Computed values

* ordered Mo0.5W0.5O3 [P4mm], -0.8% [110] uniaxial strain: SevenNet-l3i5 (machine-learned potential) volume 14.5 Å³ per atom
* HfGeO4 [Cm]: r²SCAN volume 12.7 Å³ per atom; vs observed: HfGeO4 (I41/a): volume 10.34 Å³/atom (diffraction)
* Hf3SSe3Te2 [Cm], -1.6% biaxial strain in the (100) plane: r2SCAN+D3(BJ) volume 26.3 Å³ per atom
* Bi2TeO6 [Cmce]: r²SCAN volume 13.4 Å³ per atom
* ordered Zr0.5Ti0.5Co [Fm-3m], biaxial ε∥ = -2.4%, (111) plane: GGA-PBEsol volume 14.0 Å³ per atom
* 27R-SiC: CHGNet 0.3.0 (machine-learned potential) volume 10.5 Å³ per atom; vs observed: volume 10.34 Å³/atom (27-layer polytype, diffraction)
* CoPd2 [I4/mmm]: PET-OMat-S (machine-learned potential) volume 14.0 Å³ per atom
* C6H11F6N2P [P21/c]: rVV10 (remark: doubtful: two programs disagree under rVV10) volume 9.3 Å³ per atom; vs observed: volume 9.88 Å³/atom (173 K, diffraction)
* Pd2Si [P-62m], biaxial ε∥ = -1%, (10-10) plane: HSE volume 13.9 Å³ per atom; vs observed: unstrained Pd2Si (P-62m): volume 13.94 Å³/atom (diffraction)
* CuRu4Ta3 [Pmmm], +2% [001] uniaxial strain: MACE-MPA-0 (machine-learned potential) volume 15.2 Å³ per atom
* H3PO4 [Cm], under an applied pressure of 1 GPa: r2SCAN+D3(BJ) volume 8.4 Å³ per atom; vs observed: H3PO4 (P212121) at ambient pressure: volume 8.72 Å³/atom (295 K, diffraction)
* ScTe [P63/mmc]: GAM volume 26.2 Å³ per atom; vs observed: volume 24.71 Å³/atom (293 K, diffraction)
* ScNa2AsSe2S2 [P2/m]: PET-MAD-S 1.6 (machine-learned potential) volume 21.8 Å³ per atom
* Cd5Sn3 [P4/mmm]: GGA-PBEsol volume 23.3 Å³ per atom
* Hg3P2 [P42/nmc]: GGA-PBEsol volume 24.0 Å³ per atom
* Pb2Sn2SSeTe2 [R3m]: PET-OMat-S (machine-learned potential) volume 30.7 Å³ per atom